Computed values

Formula  Symmetry  Case  Method  Remark  Result  experimental value
Ag6AlBi  Pmm2, orthorhombic  -  r²SCAN  -  D(E) averaged from about 0.2 eV below to about 0.2 eV above E_F 0.271 states/eV per atom  -
rock-salt PbSe  Fm-3m  -  SevenNet-l3i5 (machine-learned potential)  without LO-TO splitting  ω_max(Γ) 44 cm⁻¹  zone-centre TO phonon 44 cm⁻¹ (NaCl type, 77 K)
Na4Ag4SeSTe2  I4mm  +3.6% biaxial strain in the (001) plane  GLLB-SC  -  computed band-gap energy 1.3 eV  -
Fe5Ni  P-6m2  -  PBEsol  not the ground state  D(E) averaged from about 0.2 eV below to about 0.2 eV above E_F 1.371 states/eV per atom; electron spin polarization in an energy window around E_F 11.69 %; largest local magnetic moment (spin contribution) 1.297 μ_B  -
BiSbSe2Te  -  free-standing 2D crystal  HSE06  doubtful  ionization potential (IP) 6.0 eV  -
ordered CuIn0.5Ga0.5O2  P-3m1, trigonal  biaxial ε_∥ = +1.6%, (10-10) plane  PET-OMat-S (machine-learned potential)  without LO-TO splitting  ω_max(Γ) 656 cm⁻¹  -
ordered Zr0.5Ti0.5O2  Cmmm, orthorhombic  biaxial ε_∥ = +1%, (001) plane  PBEsol  -  mean atomic volume 12 A^3/atom  -
O3-NaCoO2  R-3m  -1.5% uniaxial strain along [0001]  PBEsol  doubtful  low-frequency dielectric constant 11  -
HfZr3Se8  P-3m1  +1% biaxial strain in the (0001) plane  HSEsol  -  computed lowest direct band-gap energy E_dir 0.788 eV  -
AgCuAl  P3m1, trigonal  under 3 GPa pressure  PBEsol  without LO-TO splitting  ω_max(Γ) 309 cm⁻¹  -
rock-salt CaSe  Fm-3m  -  revPBE  -  low-frequency dielectric constant 13  static permittivity 7.8
epsilon-ZrH2  I4/mmm  at 12 GPa  LDA  -  mean atomic volume 8 A^3/atom  ZrH2 (I4/mmm) at ambient pressure: volume 9.25 Å³/atom (diffraction)
Dy3EuPd4Ge4  Pmmn, orthorhombic  -  PBE+U  -  ΔE_f -0.9 eV atom⁻¹  -
CaCl2  -  sheet, +1.2% biaxial strain in its plane  r²SCAN  -  mean NN distance 2.764 angstrom; z_max − z_min of the atomic positions 2.764 angstrom; shortest Ca–X distance (X in the first shell) 2.764 angstrom; longest Ca bond length in the first coordination shell 2.764 angstrom  -
Mn2ZnS3  C2/m  Immm order  optB88-vdW  not the ground state  D(E) averaged from about 0.4 eV below to about 0.4 eV above E_F 0.576 states/eV per atom; electron spin polarization in an energy window around E_F -23.77 %; largest local magnetic moment (spin contribution) 3.820 μ_B  -
Mg3SeTe2  Imm2  +1.5% uniaxial strain along [100]  PBEsol  -  computed lowest direct band-gap energy E_dir 2.152 eV  -
ordered Mg0.25Cd0.25Zn0.5O  Cm, monoclinic  -  PBEsol  -  computed band-gap energy 0.7 eV  -
SnO2  -  free-standing 2D crystal  optB88-vdW  -  in-plane ⟨Y_2D⟩ 109.6 N/m  -
TaGe2  P6222, hexagonal  -  PET-OMat-S (machine-learned potential)  -  lowest zone-centre optic mode frequency (negative when imaginary) 83.57 cm⁻¹  -
BiScO3  P3m1, trigonal  -  GW (G0W0@PBE)  -  computed lowest direct band-gap energy E_dir 1.729 eV  -
TiNiSi  F-43m  -2.4% biaxial strain in the (110) plane  PET-MAD-S 1.6 (machine-learned potential)  -  E_strain 19.05 meV atom⁻¹; avg. in-plane stress (+ = tension) -9.515 GPa  -
WAsBr  -  free-standing 2D crystal  PBEsol  -  a-axis length 3.097 angstrom; unit-cell parameter b 6.017 angstrom; mean NN distance 2.583 angstrom; z_max − z_min of the atomic positions 3.940 angstrom; shortest W–X distance (X in the first shell) 2.561 angstrom; longest W bond length in the first coordination shell 3.097 angstrom  -
NbMoSe3Te  P3m1, trigonal  -  PBE+D3(BJ)  -  D(E) averaged from about 0.4 eV below to about 0.4 eV above E_F 0.430 states/eV per atom; electron spin polarization in an energy window around E_F -3.23 %; largest local magnetic moment (spin contribution) 0.262 μ_B  -
Na3SbSeS3  R3m, rhombohedral  biaxially strained by -2.25% in the (0001) plane, cell otherwise fixed  PBE  -  effective mass of electrons 0.79 m_0  -